Calculated properties

formula, space group, system, theory, result, experiment
hexagonal tungsten disulphide (WS₂), P6₃/mmc, "atomically thin sheet, 1 layer", PBE+D3(BJ), electron affinity χ 3.73 eV, "WS2 (R3m): electron affinity = 3.62 eV (film, 1 layer, inverse photoemission with UPS)"
monoclinic H₂MnO₂, C2/m, "Bi substitutional on Mn (Bi_{Mn}), 1 in 6", hybrid DFT (HSE06), computed largest energy gap near the Fermi level 1.295 eV; computed electronic gap between occupied and empty levels 1.256 eV; net spin magnetization integrated over the cell 4 Bohr magnetons; largest local spin magnetic moment μ_spin 4.612 Bohr magnetons, -
orthorhombic ordered In₀.₃₇₅Ga₀.₆₂₅As, Amm2, "neutral In on the As site (In_{As}) (site 1 of 5), 32-atom cell, from the pure elements", PET-OMAD-S (machine-learned potential), formation energy 1.98 eV, -
Cu3Au-type CdPt₃, -, "Pb substitutional on Cd (Pb_{Cd}), 1 in 8", DFT (LDA), DOS near EF (about ±0.4 eV) 0.816 states/eV per atom, -